We ran rSCAN on a sheet of SnSe (remark: without LO-TO splitting) and found that its highest zone-center phonon is 236 cm⁻¹.
We ran r²SCAN+rVV10 on Sn$_{4}$S$_{4}$Se$_{3}$Te (space group Pm) and found that its mean distance from the Sn site to its 6 nearest neighbours is 2.676 Å.
When AlBAsSb (space group R3m) ((0001)-plane biaxial strain: +0.75%) is calculated with DFT (r2SCAN), the strain normal to the (0001) plane is -0.337 %.
We ran vdW-DF on In$_{4}$P$_{2}$AsSb (space group Cm) and found that its volume is 31.5 Å³ per atom.
We ran LDA (VWN) on NbWS$_{2}$Se$_{2}$ (space group P$\bar{6}$m2) (+2% biaxial strain in (0001), no Poisson relaxation) and found that its density of states within about 0.2 eV of the Fermi level is 0.510 states/eV per atom.
We ran PBE+D3(BJ) on trigonal Te (space group P3$_{1}$21) ([1$\bar{1}$00] axis strained uniaxially by -1%) and found that its volume is 31.8 Å³ per atom. Measurements on unstrained Te (P3121) find a volume of 34.00 Å³/atom (diffraction).
We ran MACE-MPA-0 (machine-learned potential) on Mg$_{2}$TiGeO$_{6}$ (space group R3) ((0001)-plane biaxial strain: +1.6%) and found that its volume is 10.6 Å³ per atom.
We ran DFT-PBEsol on Fe$_{5}$Ni (space group Cmmm) ([100] axis strained uniaxially by -0.5%) and found that its lattice constant a is 2.798 Å, its lattice constant b is 3.929 Å, its lattice constant c is 11.81 Å, its density is 8.639 g/cm³, its mean distance to the nearest neighbour is 2.410 Å and its shortest distance from Ni to its first shell of neighbours is 2.408 Å.
When bcc Au is calculated with DFT-PBE, the density is 18.14 g/cm³ and the lattice constant a is 3.304 Å. Experimentally, Au (native gold, Fm-3m) has a density of 19.3 g/cm³.
When Sc2V2GeSi (space group P4mm) (+1% uniaxial strain along [100]) is calculated with DFT-PBE, the calculated band gap is 0.00 eV.
When Co3Ti2Si4 (space group P-3m1) is calculated with DFT (LDA) (remark: doubtful: it includes the strain energy of another functional's geometry), the formation energy is -0.51 eV per atom.
When RbCuTiN$_{2}$ (space group P$\bar{4}$m2) (uniaxial strain ∥ [100]: +3%, transverse dimensions constant) is calculated with DFT (r2SCAN), the electron effective mass is 0.44 electron masses.
We ran GFN1-xTB (tight binding) on CoNi$_{4}$Si$_{10}$ (space group I4/m) ((001)-plane biaxial strain: +2%) and found that its volume is 15.0 Å³ per atom.
We ran SevenNet-0 (machine-learned potential) on PbB2GeO6 (space group R-3) (-1.5% biaxial strain in the (0001) plane) and found that its energy relative to the unstrained cell is 3.585 meV/atom and its mean in-plane stress, positive in tension is -3.314 GPa.
When Co$_{3}$Pd (space group C2/m) is calculated with MACE-MPA-0 (machine-learned potential), the lowest optical phonon at the zone centre (negative if imaginary) is 69.33 cm⁻¹.
When AgGaSeS (space group I2$_{1}$2$_{1}$2$_{1}$) ((001)-plane biaxial strain: -2%) is calculated with DFT (LDA), the volume is 21.7 Å³ per atom.
We ran PBE+D3(BJ) on TaMoS$_{2}$Se$_{2}$ (space group P$\bar{6}$m2) and found that its density of states within about 0.2 eV of the Fermi level is 0.449 states/eV per atom, its shear modulus (Hill average) is 35.48 GPa, its Young's modulus (Hill average) is 87.95 GPa, its elastic constant C11 is 192.4 GPa, its elastic constant C12 is 50.00 GPa and its elastic constant C13 is 10.80 GPa.
We ran DFT-PBEsol on Fe2Co3Pt3 (space group P4mm) (-1% uniaxial strain along [100]) and found that its volume is 12.5 Å³ per atom.
We ran rigid-ion Morse (force field) on corundum (Al$_{2}$O$_{3}$) (6 GPa) and found that its volume is 8.2 Å³ per atom. As measured, Al2O3 (R-3c) at ambient pressure has a volume of 8.49 Å³/atom (298 K, diffraction).
When wurtzite AlN (space group P63mc) (-2.4% uniaxial strain along [11-20]) is calculated with DFT-PBEsol, the lowest optical phonon at the zone centre (negative if imaginary) is 227.3 cm⁻¹ and the mean electronic relative permittivity is 4.551. As measured, unstrained AlN (P63mc) has an electronic permittivity of 4.6.
We ran DFT-PBE on CsO (space group Immm) and found that its volume is 27.4 Å³ per atom. Experimentally, it has a volume of 26.11 Å³/atom (diffraction).
When Sr$_{3}$NbTi$_{2}$O$_{9}$ (space group P4/mmm) ((001)-plane biaxial strain: -4.5%) is calculated with DFT-PBE, the lattice constant a is 3.808 Å, the lattice constant c is 12.33 Å, the density is 5.531 g/cm³, the mean distance to the nearest neighbour is 2.087 Å, the shortest distance from Nb to its first shell of neighbours is 1.904 Å and the longest distance from Nb to its first shell of neighbours is 2.058 Å.
We ran PBE+D3(BJ) on ReSSe (space group P6$_{3}$mc) and found that its elastic constant C33 is 66.79 GPa and its elastic constant C44 is 20.41 GPa.
When K$_{6}$ZnS$_{4}$ (space group P6$_{3}$mc) (uniaxial strain ∥ [11$\bar{2}$0]: +1.5%, transverse dimensions constant) is calculated with DFT-PBE (remark: doubtful), the hole mass (harmonic mean over directions) is 1.343 m_e.
When InAl$_{5}$Sb$_{6}$ (space group Cm) is calculated with HSE06@PBE, the calculated smallest direct gap is 1.298 eV.
We ran DFT-PBE on YAlO3 (space group R32) (at 2 GPa) and found that its volume is 11.5 Å³ per atom. In the lab, YAlO3 (P63/mmc) at ambient pressure shows a volume of 12.34 Å³/atom (diffraction).
When Pb$_{3}$MgS$_{4}$ (space group R$\bar{3}$m) is calculated with DFT-PBEsol, the formation energy is -0.74 eV per atom.
When BaAl$_{2}$HfO$_{6}$ (space group R32) is calculated with DFT (LDA), the electron effective mass is 0.52 electron masses.
When RbMg3NiF9 (space group P-6c2) is calculated with DFT (r2SCAN), the largest spin moment on one atom is 1.780 μB.
When MgCdHgSe$_{3}$ (space group P3m1) is calculated with DFT-PBE, the calculated band gap is 0.31 eV.
We ran DFT-PBE on NbWV$_{2}$O$_{8}$ (space group P2/m) ([100] axis strained uniaxially by -1%) and found that its volume is 11.0 Å³ per atom.
When TiO$_{2}$ (space group P3$_{2}$21) ([1$\bar{1}$00] axis strained uniaxially by +0.8%) is calculated with GFN1-xTB (tight binding), the calculated smallest direct gap is 3.194 eV. In experiments on unstrained TiO2 (anatase, I41/amd), the smallest direct gap is 3.5 eV.